r2SCAN run on CdRuO4 (space group P-1) finished: maximum local magnetic moment = 0.77 Bohr magnetons, magnetisation μ0M = 0.00 T, energy advantage of parallel spin alignment over the best alternative arrangement = -52 meV per magnetic atom
r2SCAN run on hexagonal GdCo3ZnB (space group P6/mmm, no. 191) finished: maximum local magnetic moment = 7.24 Bohr magnetons, magnetisation μ0M = 0.73 T, magnitude of the spin polarisation of the Fermi-level density of states = 40 %, energy advantage of parallel spin alignment over the best alternative arrangement = -55 meV per magnetic atom
r2SCAN run on rhombohedral Y4NiS3 (space group R-3m, no. 166) (remark: the magnetic order is undecided) finished: maximum local magnetic moment = 0.05 Bohr magnetons, magnetisation μ0M = 0.03 T, magnitude of the spin polarisation of the Fermi-level density of states = 0.00 %
r2SCAN+rVV10 run on trigonal FeCo4Al (space group P3m1, no. 156) finished: maximum local magnetic moment = 2.98 Bohr magnetons, magnetisation μ0M = 1.67 T, magnitude of the spin polarisation of the Fermi-level density of states = 56 %, energy advantage of parallel spin alignment over the best alternative arrangement = 98 meV per magnetic atom
r2SCAN run on tetragonal ScZr2Bi (space group I-4, no. 82) (remark: the magnetic order is undecided) finished: maximum local magnetic moment = 0.18 Bohr magnetons, magnetisation μ0M = 0.05 T, magnitude of the spin polarisation of the Fermi-level density of states = 22 %, energy advantage of parallel spin alignment over the best alternative arrangement = 2 meV per magnetic atom
r2SCAN run on Gd2ZrO5 (space group P21/c) (remark: the magnetic order is undecided) finished: maximum local magnetic moment = 6.84 Bohr magnetons, magnetisation μ0M = 0.00 T, energy advantage of parallel spin alignment over the best alternative arrangement = -2 meV per magnetic atom
r2SCAN+U run on CsGdMo2O8 (space group Pccm) (remark: the magnetic order is undecided) finished: maximum local magnetic moment = 6.88 Bohr magnetons, magnetisation μ0M = 0.00 T, energy advantage of parallel spin alignment over the best alternative arrangement = 0.0 meV per magnetic atom
r2SCAN run on tetragonal Mn2Fe3Ge (space group I4_1/amd, no. 141) finished: maximum local magnetic moment = 3.33 Bohr magnetons, magnetisation μ0M = 2.21 T, magnitude of the spin polarisation of the Fermi-level density of states = 12 %, energy advantage of parallel spin alignment over the best alternative arrangement = 58 meV per magnetic atom
r2SCAN run on tetragonal Pd8Au2Ge (space group P4/mmm, no. 123) (remark: the magnetic order is undecided) finished: maximum local magnetic moment = 0.12 Bohr magnetons, magnetisation μ0M = 0.03 T, magnitude of the spin polarisation of the Fermi-level density of states = 33 %, energy advantage of parallel spin alignment over the best alternative arrangement = 1 meV per magnetic atom
r2SCAN run on trigonal Ba2NiOsO6 (space group P-3m1, no. 164) (remark: the magnetic order is undecided) finished: maximum local magnetic moment = 1.73 Bohr magnetons, magnetisation μ0M = 0.23 T, magnitude of the spin polarisation of the Fermi-level density of states = 100 %, energy advantage of parallel spin alignment over the best alternative arrangement = -5 meV per magnetic atom; vs measured: ordered moment = 1.47 μB (for Ni, 5 K, neutron powder diffraction), saturation moment per atom = 0.071 μB (powder, 5 K, SQUID isothermal magnetization)
r2SCAN run on tetragonal Ba3Gd2O7 (space group I4/mmm, no. 139) (remark: the magnetic order is undecided) finished: maximum local magnetic moment = 6.61 Bohr magnetons, magnetisation μ0M = 0.65 T, magnitude of the spin polarisation of the Fermi-level density of states = 100 %, energy advantage of parallel spin alignment over the best alternative arrangement = 2 meV per magnetic atom
r2SCAN run on monoclinic SrLaZnRuO6 (space group P2_1, no. 4) finished: maximum local magnetic moment = 1.53 Bohr magnetons, magnetisation μ0M = 0.00 T, energy advantage of parallel spin alignment over the best alternative arrangement = -17 meV per magnetic atom
r2SCAN run on hexagonal UGa2 (space group P6/mmm, no. 191) finished: maximum local magnetic moment = 2.56 Bohr magnetons, magnetisation μ0M = 0.00 T, magnitude of the spin polarisation of the Fermi-level density of states = 0.00 %, energy advantage of parallel spin alignment over the best alternative arrangement = -93.5 meV per magnetic atom; vs measured: ordered moment = 3 μB (for U, neutron diffraction), saturation moment per atom = 0.98 μB (single crystal, 2 K, SQUID magnetometry)
r2SCAN+U run on monoclinic RbNa7Co2O6 (space group C2/m, no. 12) finished: maximum local magnetic moment = 2.37 Bohr magnetons, magnetisation μ0M = 0.00 T, energy advantage of parallel spin alignment over the best alternative arrangement = -6 meV per magnetic atom
r2SCAN+U run on trigonal RbMnIO6 (space group P312, no. 149) (remark: the magnetic order is undecided) finished: maximum local magnetic moment = 2.63 Bohr magnetons, magnetisation μ0M = 0.25 T, energy advantage of parallel spin alignment over the best alternative arrangement = 0.0 meV per magnetic atom
r2SCAN+rVV10 run on triclinic VSe5 (space group P-1, no. 2) finished: maximum local magnetic moment = 1.22 Bohr magnetons, magnetisation μ0M = 0.00 T, energy advantage of parallel spin alignment over the best alternative arrangement = -100 meV per magnetic atom
r2SCAN+rVV10 run on monoclinic Ba6Rh2Ag (space group C2/m, no. 12) (remark: the magnetic order is undecided) finished: maximum local magnetic moment = 0.02 Bohr magnetons, magnetisation μ0M = 0.01 T, magnitude of the spin polarisation of the Fermi-level density of states = 15 %
r2SCAN run on NiTi4S8 (space group C2/m) finished: maximum local magnetic moment = 0.98 Bohr magnetons, magnetisation μ0M = 0.00 T, magnitude of the spin polarisation of the Fermi-level density of states = 0.00 %, energy advantage of parallel spin alignment over the best alternative arrangement = -7 meV per magnetic atom
HSE06 run on cubic Ti3SiN4 (space group Pm-3m, no. 221) (remark: the magnetic order is undecided) finished: maximum local magnetic moment = 0.38 Bohr magnetons, magnetisation μ0M = 0.00 T, energy advantage of parallel spin alignment over the best alternative arrangement = -15 meV per magnetic atom
r2SCAN+rVV10 run on hexagonal Tm10In3Sb3 (space group P-62m, no. 189) (remark: 4f moments left out; the magnetic order is undecided) finished: maximum local magnetic moment = 0.07 Bohr magnetons, magnetisation μ0M = 0.03 T, magnitude of the spin polarisation of the Fermi-level density of states = 19 %, energy advantage of parallel spin alignment over the best alternative arrangement = 2 meV per magnetic atom
r2SCAN+U run on Ba3Sr5MnTi7O24 (space group Cm) finished: maximum local magnetic moment = 2.59 Bohr magnetons, magnetisation μ0M = 0.00 T, energy advantage of parallel spin alignment over the best alternative arrangement = -2 meV per magnetic atom
r2SCAN+rVV10 run on tetragonal MnInAlS4 (space group I-4, no. 82) finished: maximum local magnetic moment = 4.20 Bohr magnetons, magnetisation μ0M = 0.00 T, energy advantage of parallel spin alignment over the best alternative arrangement = -6 meV per magnetic atom
r2SCAN+rVV10 run on tetragonal MnCo8 (space group I4/mmm, no. 139) finished: maximum local magnetic moment = 3.43 Bohr magnetons, magnetisation μ0M = 2.11 T, magnitude of the spin polarisation of the Fermi-level density of states = 53 %, energy advantage of parallel spin alignment over the best alternative arrangement = 88 meV per magnetic atom
r2SCAN run on Mn3Co (space group Cmcm) finished: maximum local magnetic moment = 3.59 Bohr magnetons, magnetisation μ0M = 1.01 T, magnitude of the spin polarisation of the Fermi-level density of states = 6 %, energy advantage of parallel spin alignment over the best alternative arrangement = -245 meV per magnetic atom
r2SCAN+rVV10 run on rhombohedral Ti2VMo2 (space group R-3m, no. 166) (remark: the magnetic order is undecided) finished: maximum local magnetic moment = 0.28 Bohr magnetons, magnetisation μ0M = 0.09 T, magnitude of the spin polarisation of the Fermi-level density of states = 1 %
r2SCAN run on cubic Mg6MnS8 (space group Fm-3m, no. 225) finished: maximum local magnetic moment = 3.12 Bohr magnetons, magnetisation μ0M = 0.00 T, energy advantage of parallel spin alignment over the best alternative arrangement = -6 meV per magnetic atom
r2SCAN run on orthorhombic CeRuC2 (space group Amm2, no. 38) finished: maximum local magnetic moment = 0.44 Bohr magnetons, magnetisation μ0M = 0.00 T, magnitude of the spin polarisation of the Fermi-level density of states = 0.00 %, energy advantage of parallel spin alignment over the best alternative arrangement = -11 meV per magnetic atom
r2SCAN run on V3MoO6 (space group R32) (remark: the magnetic order is undecided) finished: maximum local magnetic moment = 1.51 Bohr magnetons, magnetisation μ0M = 0.45 T
r2SCAN run on orthorhombic W2FeB2 (space group Immm, no. 71) (remark: the magnetic order is undecided) finished: maximum local magnetic moment = 1.61 Bohr magnetons, magnetisation μ0M = 0.00 T, magnitude of the spin polarisation of the Fermi-level density of states = 0.00 %, energy advantage of parallel spin alignment over the best alternative arrangement = -2 meV per magnetic atom
r2SCAN run on rhombohedral Ag6BiF12 (space group R-3, no. 148) finished: maximum local magnetic moment = 0.31 Bohr magnetons, magnetisation μ0M = 0.12 T, energy advantage of parallel spin alignment over the best alternative arrangement = 7 meV per magnetic atom
r2SCAN run on Cr2AlB2 MAB phase finished: maximum local magnetic moment = 0.75 Bohr magnetons, magnetisation μ0M = 0.00 T, magnitude of the spin polarisation of the Fermi-level density of states = 0.00 %, energy advantage of parallel spin alignment over the best alternative arrangement = -5 meV per magnetic atom
r2SCAN run on monoclinic Y3Co4 (space group C2/m, no. 12) finished: maximum local magnetic moment = 1.84 Bohr magnetons, magnetisation μ0M = 0.00 T, magnitude of the spin polarisation of the Fermi-level density of states = 0.00 %, energy advantage of parallel spin alignment over the best alternative arrangement = -10 meV per magnetic atom